DFT results

Crystal, Space group, Case, Method, Remark, Result, observed
ordered Hf0.5Ti0.5O2, P2_1/m, "V(O)^0 center (2-fold site), 24-atom cell", GGA-PBE, -, largest atomic shift in the host crystal 0.284 angstrom, -
ScCoSi(010) slab, Pnma, 4.0 Å film, r²SCAN, -, work function 3.36 eV, -
Ge3Si3P4As2, -, "Sn(As) center (next to 2 Ge and 1 Si) in a sheet, 1 in 6", r²SCAN, -, calculated largest gap near EF 1.024 eV; calculated electronic gap between occupied and empty levels 0.000 eV, -
Ge4H, -, "nanosheet, with F for the outermost H", GGA-PBE, -, ionization energy 7.08 eV, -
CaZnMn4Se8, F-43m, -, vdW-DF, not the ground state, magnetization M 1.14 μ_B/atom, -
NbO, Pm-3m, -, GGA-PBEsol, -, density of states within about 0.4 eV of the Fermi energy 0.394 states/eV per atom, -
zinc-blende HgS(110) slab, -, 18.7 Å film, GGA-PBEsol, -, ionization energy 5.47 eV, HgS (phase not stated): ionisation energy 5.9 eV (photoelectric threshold)
Hf2TiC3(10-10) slab, P-3m1, 11.1 Å film, PET-OMat-S (machine-learned potential), -, surface energy σ 3.44 J m-2, -
B-type Sc2O3, C2/m, "(100) surface, 4.3 Å film", GGA-PBE, doubtful: it includes the strain energy of another functional's geometry, surface energy σ 1.22 J m-2, -
CdHgSSe(11-20) slab, R3m, 4.3 Å film, GGA-PBE, -, electron affinity χ 4.12 eV, -
FeNiB2, Pmn21, "(010) surface, 15.3 Å film", revPBE, doubtful, density of states within about 0.2 eV of the Fermi energy 0.515 states/eV per atom, -
NaBiO3, R-3c, -, SevenNet-l3i5+D3(BJ) (machine-learned potential), -, average volume per atom 13.6 Å³ per atom, NaBiO3 (R-3): volume 14.30 Å³/atom (diffraction)
wurtzite-derived Zn3WN4, -, -, HSE06@PBE, -, calculated band gap 3.88 eV, "band gap 4.0 eV (powder, diffuse reflectance)"
graphite (C), P6_3/mmc, "P(C) center (site 1 of 2), 1 in 36", rev-vdW-DF2, -, unit-cell parameter a 2.485 angstrom; c-axis length 6.907 angstrom; average bond length at the dopant site (3 nearest neighbors) 1.706 angstrom; ΔV/V (per-atom volumes) 6.168 %, -
WReO6, P4/mmm, "Nb(Re) center, 1 in 4", GGA-PBEsol, doubtful, substitution energy -3.03 eV, -
ordered Sn0.5Si0.5O2(100) slab, P-42_1m, 8.9 Å film, GGA-PBEsol, -, ionization energy 7.64 eV, -